Computed values

## orthorhombic Na4PdCrO5 (Cmcm)
PBE+U results
magnetic moment: 0.18 Bohr magnetons per atom

## L10 FePt, (001)-plane biaxial strain: -0.8%
DFT-LDA results
magnetic moment: 1.58 Bohr magnetons per atom
measured: unstrained FePt (P4/mmm): net moment 1.7 μB/atom

## LiNiO2 (C2/m), +4.5% biaxial strain in the (100) plane
GGA-PBEsol results
magnetic moment: 0.25 Bohr magnetons per atom

## rhombohedral Co4Al3Si (R3)
GGA-PBEsol results
magnetic moment: 0.00 Bohr magnetons per atom

## orthorhombic Mn2CuAl (Pmmm), [010], [100] shear strain component = +0.75%
DFT-LDA results
magnetic moment: 1.10 Bohr magnetons per atom

## tetragonal MnFe5Ni6 (P4/mmm)
GGA-PBEsol results
magnetic moment: 1.45 Bohr magnetons per atom

## corundum V2O3
DFT-LDA results
magnetic moment: 0.42 Bohr magnetons per atom

## orthorhombic CrTi2HfN4 (Pmmm), (001)-plane biaxial strain: -2%
GGA-PBEsol results
magnetic moment: 0.21 Bohr magnetons per atom

## tetragonal Ba2RuTaO6 (P4/mmm), (001)-plane biaxial strain: +3.6%
r²SCAN results
magnetic moment: 0.11 Bohr magnetons per atom

## trigonal Cr10FeSb6 (P-31m)
GGA-PBE results
magnetic moment: 0.79 Bohr magnetons per atom

## orthorhombic Mn2CoNi (Pmmm), (010)-plane biaxial strain: +2.4%
r²SCAN results
magnetic moment: 0.32 Bohr magnetons per atom

## ThCr2Si2-type LaCo2P2 (I4/mmm)
r²SCAN results
magnetic moment: 0.25 Bohr magnetons per atom
measured: saturation moment per atom 0.156 μB (tetragonal, magnetic measurement)

## tetragonal Cs3CrF7 (P4/mbm)
PBE+U results
magnetic moment: 0.18 Bohr magnetons per atom

## trigonal MnNbP2 (P-3m1)
GGA-PBE results
magnetic moment: 0.49 Bohr magnetons per atom

## AuMn (Pm-3m)
MS2 results
remark: not the ground state
magnetic moment: 2.15 Bohr magnetons per atom

## orthorhombic SrNi5In (Pnma)
GGA-PBE results
magnetic moment: 0.17 Bohr magnetons per atom

## trigonal MnVP2 (P-3m1)
GGA-PBEsol results
magnetic moment: 0.31 Bohr magnetons per atom

## NiFe (R-3m)
r²SCAN results
magnetic moment: 1.77 Bohr magnetons per atom
measured: Fe0.5Ni0.5 (alloy, Fm-3m): saturation moment per atom 1.69 μB (experimental value quoted from Swartzendruber et al.)

## szomolnokite (H2FeSO5) (C2/c), [100], [010] shear strain component = +0.75%
r²SCAN results
remark: not the ground state
magnetic moment: 0.44 Bohr magnetons per atom

## monoclinic TiVO4 (P2_1/c)
WC results
magnetic moment: 0.17 Bohr magnetons per atom

## trigonal CaCuNiF6 (P-31c)
PBE+U results
magnetic moment: 0.33 Bohr magnetons per atom

## monoclinic CoAl (Cm), (010)-plane biaxial strain: -1%
GGA-PBEsol results
magnetic moment: 0.11 Bohr magnetons per atom

## tetragonal La2FeTiO6 (P4/mmm), under 3 GPa
GGA-PBE results
magnetic moment: 0.33 Bohr magnetons per atom

## CoCu (Cmmm), at 5 GPa
DFT-LDA results
magnetic moment: 0.82 Bohr magnetons per atom

## tetragonal VIr4B2P (I4/mcm)
GGA-PBE results
magnetic moment: 0.14 Bohr magnetons per atom

## B2 CoFe (Pm-3m)
GGA-PBE results
magnetic moment: 2.27 Bohr magnetons per atom
measured: saturation moment per atom 2.35 μB (CsCl type (B2), atomically ordered)

## trigonal Co2CuIn (P3m1)
GGA-PBE results
magnetic moment: 0.82 Bohr magnetons per atom

## rhombohedral NaNdS2 (R-3m), (0001)-plane biaxial strain: +1%
r²SCAN0+D4 results
magnetic moment: 0.75 Bohr magnetons per atom

## cubic CrFeCoAg (F-43m)
DFT-LDA results
magnetic moment: 1.24 Bohr magnetons per atom

## monoclinic Ag2CoSnO4 (C2/m), spins antiparallel between neighbouring (110) planes
HSE03 results
magnetic moment: 0.00 Bohr magnetons per atom

## orthorhombic NaLiCr2F8 (Immm), (100)-plane biaxial strain: +2.4%
HSE results
magnetic moment: 0.50 Bohr magnetons per atom

## tetragonal VO (I4/mmm), [110], [001] shear strain component = +5.4%
GGA-PBE results
magnetic moment: 0.00 Bohr magnetons per atom